First-principles data

Task: estimate the r2SCAN result for a (102)-oriented Al$_4$IrSr surface in Pmma.
Answer: surface energy γ 1.17 J/m^2

Task: estimate the r2SCAN result for a (001)-oriented Mg$_6$NaO$_{12}$Rb$_3$Sn$_2$ surface in C2/m.
Answer: VBM depth below vacuum (semi-local functional) 1.23 eV and electron affinity (semilocal DFT) -2.71 eV

Q: What does an estimate of Ce³⁺'s light (r2SCAN+U ΔSCF and a learned potential's force constants, scaled to measurement) give for AgBa$_7$Ga$_5$Se$_{15}$ in P31c?
A: The estimated Ce³⁺ 5d→4f emission energy is 2.70 eV.

Task: estimate the r2SCAN+rVV10 result for the V$_{Bi}^{×}$ defect in Bi$_3$Na$_3$S$_2$Se$_4$ in P-3m1 (Bi-rich).
Answer: defect formation enthalpy ΔH$_f$ 3.78 eV

As measured, Y2Si2O7 (C2/m) has a shear modulus of 65 GPa and a Young's modulus of 170 GPa.
Q: What does r2SCAN+rVV10 give for Y2Si2O7 in C2?
A: The shear modulus of elasticity is 52 GPa and the Young modulus is 136 GPa.

Q: What does r2SCAN give for Al$_3$Ba$_2$CsLa$_4$O$_{22}$Ta$_2$Ti$_2$ in P2$_1$/c?
A: The magnetic moment is 0.00 Bohr magnetons per atom.

Q: What does r2SCAN give for a (0001)-oriented Al$_4$CuRaSi$_2$ surface in R-3m?
A: The surface energy γ is 0.80 J/m^2.

Task: estimate the r2SCAN result for AlZrF7 in P21/c.
Answer: magnetic moment 0.00 Bohr magnetons per atom

Q: What does r2SCAN+rVV10 give for a (01-14)-oriented Mg$_2$S$_3$Sb$_2$Yb$_4$ surface in P-3m1?
A: The surface energy γ is 0.66 J/m^2.

Task: estimate the r2SCAN result for FeRu2OsGeSi3 in P21.
Answer: shear modulus of elasticity 104 GPa and Young modulus 268 GPa

Q: What does r2SCAN, against HSE06's band edges give for interstitial F in B-type Sc2O3 in C2/m?
A: The donor ionization energy is 3.52 eV and the acceptor charge transition level referenced to the VBM is 1.71 eV.

Q: What does r2SCAN give for CaNiGe3 in Pm-3n?
A: The magnetic moment is 0.00 Bohr magnetons per atom.

Experimentally, Ag (Fm-3m) has a mean surface energy of 1.14 J/m² (crystal-vapour).
Task: estimate the LDA result for Ag (silver) in P-3m1.
Answer: ⟨γ⟩_Wulff 0.90 J/m^2, Wulff area fraction of the main facet family 40 %, flatness of the equilibrium crystal habit 1.7, crystal elongation from the Wulff construction 1, Wulff shape sphericity Ψ 0.87 and energy of formation of a 5 nm nanocrystal 0.230 eV atom⁻¹

Task: estimate the r2SCAN result for RhS$_{14}$V$_7$ in P-3 (remark: the magnetic order is undecided).
Answer: magnetic moment 0.29 Bohr magnetons per atom

Q: What does r2SCAN give for ErNaO$_8$Pd$_6$ in Pm-3?
A: The E$_f$ is -1.29 eV atom⁻¹.

Q: What does r2SCAN give for BaIrTe$_6$Zr$_2$ in C2/m?
A: The E$_f$ is -0.98 eV atom⁻¹.

Task: estimate the r2SCAN result for MnFeNiSi in F-43m.
Answer: magnetic moment 1.25 Bohr magnetons per atom

Task: estimate the r2SCAN result for AlB$_2$W$_2$ in I-4m2.
Answer: magnetic moment 0.00 Bohr magnetons per atom

Q: What does r2SCAN give for Mn9Ge in P4/m (remark: the magnetic order is undecided)?
A: The magnetic moment is 0.36 Bohr magnetons per atom.

Q: What does HSE06 give for Ca$_9$O$_{12}$Sc$_2$ in C2/m?
A: The calculated minimum direct energy gap is 5.33 eV, the crystallographic density D$_x$ is 3.38 g cm⁻³ and the energy relative to the most stable decomposition products is 35 meV per atom.

Task: estimate the r2SCAN result for GeO$_{12}$Rb$_2$W$_3$ in P4$_3$32.
Answer: magnetic moment 0.00 Bohr magnetons per atom

Task: estimate the r2SCAN result for a (201)-oriented Si$_2$TiZr$_2$ surface in P4/mbm.
Answer: workfunction 4.14 eV

Task: estimate the r2SCAN+rVV10 result for Bi$_4$CsHf$_{12}$RhZn$_3$ in Amm2.
Answer: crystallographic density D$_x$ 11.16 g cm⁻³, energy relative to the most stable decomposition products 52 meV per atom, atomisation energy per atom 5.16 eV atom⁻¹ and density of states at the Fermi level 0.58 per eV per atom

Q: What does HSE06 give for Cu2BeSiTe4 in I-4?
A: The calculated band gap is 1.46 eV.